DFT results

Crystal & Space group & Case & experiment & Functional & Remark & Atomic volume [Å^3/atom] \\
\hline
U$_{3}$Si & Pm-3m & - & volume 20.52 Å³/atom (diffraction) & PBEsol & - & 18.5 \\
Ti5C4 & I4/m & - & - & GFN1-xTB (tight binding) & - & 10.8 \\
Sc4Po3Te & Pm-3m & - & - & mBEEF & - & 27.2 \\
LuScSe$_{2}$ & P-3m1 & - & - & PBEsol & - & 20.6 \\
Ba$_{2}$HgSe$_{2}$F$_{2}$ & P-4m2 & - & - & SevenNet-0+D3(BJ) (machine-learned potential) & - & 24.9 \\
SnGe$_{2}$O$_{4}$ & Pmc2$_{1}$ & - & - & PBEsol & - & 13.6 \\
Mg$_{2}$CdSe$_{3}$ & C2/m & - & - & r2SCAN & - & 21.4 \\
B2 FeSi & - & -1% uniaxial strain along [001] & - & MS2 & - & 10.3 \\
RbUO$_{3}$Cl & P2$_{1}$/m & +1% uniaxial strain along [100] & unstrained RbUO3Cl (P21/m): volume 20.88 Å³/atom (296 K, diffraction) & PET-OMat-S (machine-learned potential) & - & 22.3 \\
PbF$_{4}$ & C2/c & - & PbF4 (I4/mmm): volume 14.48 Å³/atom (diffraction) & r2SCAN+D3(BJ) & doubtful: two programs disagree under rev-vdW-DF2 & 12.2 \\
VMn$_{3}$Se$_{6}$ & R-3 & -0.8% biaxial strain in the (0001) plane & - & SevenNet-0 (machine-learned potential) & - & 20.6 \\
Ti$_{3}$Ni$_{4}$ & I4/mmm & - & Ti3Ni4 (R-3): volume 13.23 Å³/atom (diffraction) & MACE-MPA-0 (machine-learned potential) & - & 13.1 \\